CuAgF<sub>6</sub> (No. 148); SCAN+rVV10 (remark: doubtful: the run may have ended in a false, metastable or unconverged electronic or spin state); maximum atom-resolved spin moment 0.000 Bohr magnetons
NbRbAsO<sub>5</sub>Cl (No. 129), neutral vacant Cl site (VCl), 36-atom cell; DFT-r2SCAN (remark: doubtful); maximum atom-resolved spin moment 0.386 Bohr magnetons
delafossite CuLaO<sub>2</sub> (No. 166), substitutional W on the Cu site (WCu), 1 in 8; mBEEF (remark: doubtful: differences from other cells or methods may come from unequal k-meshes, smearings or other settings); maximum atom-resolved spin moment 0.810 Bohr magnetons
CoMnO<sub>4</sub> (No. 74), (110) surface plane, 8.0 Å film; DFT-PBEsol; maximum atom-resolved spin moment 2.441 Bohr magnetons
ZnUBa<sub>2</sub>O<sub>6</sub> (No. 225), substitutional vanadium on the U site, 1 in 4; DFT-PBEsol; maximum atom-resolved spin moment 0.043 Bohr magnetons
ReTl<sub>2</sub>Cl<sub>2</sub>Br<sub>4</sub> (No. 12), (001) surface plane, 5.9 Å film; DFT-r2SCAN (remark: not the ground state); maximum atom-resolved spin moment 2.041 Bohr magnetons
BaMnAs2O8 (C2/m), (100) surface, 8.1 Å film; r²SCAN+rVV10 (remark: not the ground state); maximum atom-resolved spin moment 2.219 Bohr magnetons
Co<sub>2</sub>YP<sub>2</sub> (No. 129), (100) surface plane, 7.7 Å film; DFT-PBEsol (remark: doubtful); maximum atom-resolved spin moment 0.000 Bohr magnetons
α-MoNiO<sub>4</sub>; vdW-DF-cx; maximum atom-resolved spin moment 1.523 Bohr magnetons [observed: ordered moment = 1.45 μB (for Ni, 1.5 K, neutron powder diffraction)]
zircon-type VTmO<sub>4</sub>; HISS; maximum atom-resolved spin moment 1.979 Bohr magnetons
MoCu<sub>6</sub>O<sub>8</sub> (No. 200), substitutional As on the O site (AsO), 1 in 16; DFT-r2SCAN (remark: doubtful); maximum atom-resolved spin moment 0.970 Bohr magnetons
Rb2NaCuF6 (Fm-3m); PBEsol+U; maximum atom-resolved spin moment 1.154 Bohr magnetons
Cu<sub>2</sub>Ag<sub>2</sub>TeO<sub>6</sub> (No. 12); DFT-r2SCAN (remark: not the ground state); maximum atom-resolved spin moment 0.669 Bohr magnetons
betaII-MnLi<sub>2</sub>SiO<sub>4</sub>; PBEsol+SOC; maximum atom-resolved spin moment 4.383 Bohr magnetons; largest orbital moment magnitude on any atom 0.001 Bohr magnetons
Sn<sub>2</sub>MnZr<sub>6</sub> (No. 189), neutral Mn antisite on the Sn site (MnSn), 27-atom cell; HISS; maximum atom-resolved spin moment 4.535 Bohr magnetons
MgCu2SiS4 (Pmn21), Re substituting for Cu, 1 in 8; TM (remark: doubtful: differences from other cells or methods may come from unequal k-meshes, smearings or other settings); maximum atom-resolved spin moment 1.111 Bohr magnetons
K2MnI5 (I4mm), (100) surface, 4.2 Å film; r²SCAN+rVV10; maximum atom-resolved spin moment 4.089 Bohr magnetons
Cs2NaMnH6 (P-3m1); GAM; maximum atom-resolved spin moment 3.808 Bohr magnetons
Mn<sub>2</sub>CuSe<sub>4</sub> (No. 141); DFT-HSE06; maximum atom-resolved spin moment 4.113 Bohr magnetons
Cu2Ge3O8 (C2/m); PBEsol+U (remark: not the ground state); maximum atom-resolved spin moment 0.687 Bohr magnetons
CoYF<sub>5</sub> (No. 15); r²SCAN+rVV10; maximum atom-resolved spin moment 2.681 Bohr magnetons
VCdO<sub>3</sub> (No. 62), (100) surface plane, 21.4 Å film; DFT-r2SCAN; maximum atom-resolved spin moment 0.787 Bohr magnetons
CrNi6Sb (P4/mmm); r²SCAN+rVV10; maximum atom-resolved spin moment 2.665 Bohr magnetons
FeLi<sub>2</sub>Br<sub>4</sub> (No. 65), neutral vacant Br site (VBr) (4-fold site), 28-atom cell; r²SCAN+rVV10 (remark: doubtful: the run may have ended in a false, metastable or unconverged electronic or spin state); maximum atom-resolved spin moment 3.474 Bohr magnetons